{"formula": "CaCdCl4", "case": "isolated sheet, uniaxial strain εyy = -3%, y in-plane and ⊥ shortest lattice vector", "xc": "DFT-PBE", "lattice constant a [Å]": 4.044, "lattice constant b [Å]": 6.699, "mean distance to the nearest neighbour [Å]": 2.675, "height between the outermost atoms [Å]": 2.926, "shortest distance from Cl to its first shell of neighbours [Å]": 2.640, "longest distance from Cl to its first shell of neighbours [Å]": 2.749}
{"formula": "Hg2SnSe4", "sg": "I-4", "case": "-3% biaxial strain in the (001) plane", "xc": "DFT (LDA)", "lattice constant a [Å]": 5.556, "lattice constant c [Å]": 11.82, "density [g/cm³]": 7.604, "mean distance to the nearest neighbour [Å]": 2.572, "shortest distance from Se to its first shell of neighbours [Å]": 2.546, "longest distance from Se to its first shell of neighbours [Å]": 2.641, "observed": "unstrained Hg2SnSe4 (thiogallate (defect chalcopyrite), I-4): a = 5.777 Å, density = 7.03 g/cm³ (directly measured density)"}
{"formula": "BaSr2Cr3O9", "sg": "P1, #1", "xc": "PBE+U", "lattice constant a [Å]": 5.642, "lattice constant b [Å]": 5.643, "lattice constant c [Å]": 7.678}
{"formula": "Hf2Ti3N5", "sg": "R-3m", "case": "+0.8% uniaxial strain along [0001]", "xc": "DFT-PBEsol", "lattice constant a [Å]": 3.059, "lattice constant c [Å]": 37.67, "density [g/cm³]": 9.309, "mean distance to the nearest neighbour [Å]": 2.159, "shortest distance from Hf to its first shell of neighbours [Å]": 2.205, "longest distance from Hf to its first shell of neighbours [Å]": 2.224}
{"formula": "Ge2PBr", "case": "isolated sheet, uniaxial ε = -1.2% along the shortest lattice translation", "xc": "DFT-PBE", "lattice constant a [Å]": 3.735, "lattice constant b [Å]": 4.628, "mean distance to the nearest neighbour [Å]": 2.504, "height between the outermost atoms [Å]": 8.681, "shortest distance from P to its first shell of neighbours [Å]": 2.423, "longest distance from P to its first shell of neighbours [Å]": 2.493}
{"formula": "GeSi3C3Sn", "sg": "Cm, #8", "xc": "DFT-PBEsol", "lattice constant a [Å]": 6.787, "lattice constant b [Å]": 6.881, "lattice constant c [Å]": 5.757, "density [g/cm³]": 4.677, "mean distance to the nearest neighbour [Å]": 1.999, "β of the conventional cell [°]": 124.6}
{"formula": "tetragonal perovskite PbTiO3", "case": "external pressure of 4 GPa", "xc": "DFT (r2SCAN)", "lattice constant a [Å]": 3.891, "lattice constant c [Å]": 4.047, "density [g/cm³]": 8.215, "mean distance to the nearest neighbour [Å]": 2.013, "shortest distance from O to its first shell of neighbours [Å]": 1.800, "longest distance from O to its first shell of neighbours [Å]": 1.964, "observed": "PbTiO3 (tetragonal perovskite, P4mm) at ambient pressure: a = 3.899, c = 4.153 Å; PbTiO3 (tetragonal, P4mm) at ambient pressure: density = 7.95 g/cm³ (single crystal, 293 K)"}
{"formula": "InGa3Te4", "sg": "P3m1", "case": "+2% biaxial strain in the (0001) plane", "xc": "PBE+D3(BJ)", "lattice constant a [Å]": 4.216, "lattice constant c [Å]": 16.50, "density [g/cm³]": 5.456, "mean distance to the nearest neighbour [Å]": 2.641, "shortest distance from Te to its first shell of neighbours [Å]": 2.718, "longest distance from Te to its first shell of neighbours [Å]": 2.828}
{"formula": "pyrite TiO2", "case": "external pressure of 3 GPa", "xc": "DFT-PBEsol", "lattice constant a [Å]": 4.830, "density [g/cm³]": 4.707, "mean distance to the nearest neighbour [Å]": 1.973, "mean distance from the Ti site to its 6 nearest neighbours [Å]": 1.973, "observed": "TiO2 (rutile, P42/mnm) at ambient pressure: density = 4.23 g/cm³"}
{"formula": "CdHgSeTe", "sg": "R3m, #160", "xc": "DFT-PBE", "lattice constant a [Å]": 4.550, "lattice constant c [Å]": 22.26, "density [g/cm³]": 6.487, "mean distance to the nearest neighbour [Å]": 2.748}
{"formula": "SnGeS2Te2", "sg": "Pm, #6", "case": "external pressure of 4.5 GPa", "xc": "PBE+D3(BJ)", "lattice constant a [Å]": 5.714, "lattice constant b [Å]": 3.751, "lattice constant c [Å]": 6.251, "density [g/cm³]": 6.368, "mean distance to the nearest neighbour [Å]": 2.620, "shortest distance from S to its first shell of neighbours [Å]": 2.379}
{"formula": "Tb4Mn7Bi6", "sg": "Im-3m, #229", "xc": "DFT-PBE", "lattice constant a [Å]": 9.161}
{"formula": "NbMo3", "sg": "Cmmm, #65", "case": "uniaxial strain ∥ [010]: -1%", "xc": "DFT (r2SCAN)", "lattice constant a [Å]": 3.189, "lattice constant b [Å]": 4.469, "lattice constant c [Å]": 9.051, "density [g/cm³]": 9.802, "mean distance to the nearest neighbour [Å]": 2.726, "shortest distance from Nb to its first shell of neighbours [Å]": 2.745}
{"formula": "NbWMoSi6", "sg": "Imm2, #44", "case": "external pressure of 4 GPa", "xc": "DFT (r2SCAN)", "lattice constant a [Å]": 3.200, "lattice constant b [Å]": 7.894, "lattice constant c [Å]": 9.643, "density [g/cm³]": 7.379, "mean distance to the nearest neighbour [Å]": 2.598, "shortest distance from Nb to its first shell of neighbours [Å]": 2.640}
{"formula": "HfZr2TiO8", "sg": "Cm, #8", "xc": "DFT (r2SCAN)", "lattice constant a [Å]": 11.09, "lattice constant b [Å]": 3.960, "lattice constant c [Å]": 7.891, "density [g/cm³]": 5.494, "mean distance to the nearest neighbour [Å]": 2.009, "β of the conventional cell [°]": 110.5}
{"formula": "Zn2SnGeO6", "sg": "C2/m, #12", "xc": "DFT (r2SCAN)", "lattice constant a [Å]": 11.54, "lattice constant b [Å]": 3.103, "lattice constant c [Å]": 6.587, "density [g/cm³]": 6.082, "mean distance to the nearest neighbour [Å]": 1.913, "β of the conventional cell [°]": 104.5}
{"formula": "Sn3GeSi", "sg": "R3m, #160", "xc": "DFT-PBE", "lattice constant a [Å]": 4.412, "lattice constant c [Å]": 54.17, "density [g/cm³]": 4.984, "mean distance to the nearest neighbour [Å]": 2.633}
{"formula": "Mn4ZnO8", "sg": "C2/m, #12", "case": "under biaxial strain of +1.6% in the (001) plane", "xc": "DFT-PBE", "lattice constant a [Å]": 10.16, "lattice constant b [Å]": 5.948, "lattice constant c [Å]": 6.027, "density [g/cm³]": 4.557, "mean distance to the nearest neighbour [Å]": 1.955, "shortest distance from O to its first shell of neighbours [Å]": 1.918}
{"formula": "Re3B", "sg": "Cmcm", "case": "-1% uniaxial strain along [100]", "xc": "DFT-PBE", "lattice constant a [Å]": 2.873, "lattice constant b [Å]": 9.427, "lattice constant c [Å]": 7.370, "density [g/cm³]": 18.95, "mean distance to the nearest neighbour [Å]": 2.228, "shortest distance from B to its first shell of neighbours [Å]": 2.214, "observed": "Re3B (Cmcm): a = 2.89, b = 9.313, c = 7.258 Å (diffraction, on the paper's own axes); unstrained Re3B (orthorhombic, Cmcm): density = 19.36 g/cm³ (theoretical density from lattice)"}
{"formula": "Pb2SbNbO6", "sg": "Amm2, #38", "case": "under biaxial strain of -1.2% in the (001) plane", "xc": "DFT-PBEsol", "lattice constant a [Å]": 7.988, "lattice constant b [Å]": 6.040, "lattice constant c [Å]": 6.633, "density [g/cm³]": 7.525, "mean distance to the nearest neighbour [Å]": 2.021, "shortest distance from Nb to its first shell of neighbours [Å]": 1.841}
{"formula": "Zr2TiO6", "sg": "I4/mmm, #139", "xc": "DFT (r2SCAN)", "lattice constant a [Å]": 3.537, "lattice constant c [Å]": 15.02, "density [g/cm³]": 5.767, "mean distance to the nearest neighbour [Å]": 2.156}
{"formula": "Zr3Si3N8", "sg": "R3", "xc": "DFT-PBE", "lattice constant a [Å]": 9.298, "lattice constant c [Å]": 6.747, "density [g/cm³]": 4.635, "mean distance to the nearest neighbour [Å]": 1.814}
{"formula": "Mo2SeTe3", "sg": "P3m1, #156", "xc": "rev-vdW-DF2", "lattice constant a [Å]": 3.476, "lattice constant c [Å]": 13.79, "density [g/cm³]": 7.524, "mean distance to the nearest neighbour [Å]": 2.672}
{"formula": "Cd5ZnSSe5", "sg": "Cm", "case": "-1.2% uniaxial strain along [010]", "xc": "DFT (r2SCAN)", "lattice constant a [Å]": 22.14, "lattice constant b [Å]": 4.193, "lattice constant c [Å]": 7.413, "density [g/cm³]": 5.380, "mean distance to the nearest neighbour [Å]": 2.549, "shortest distance from Zn to its first shell of neighbours [Å]": 2.454}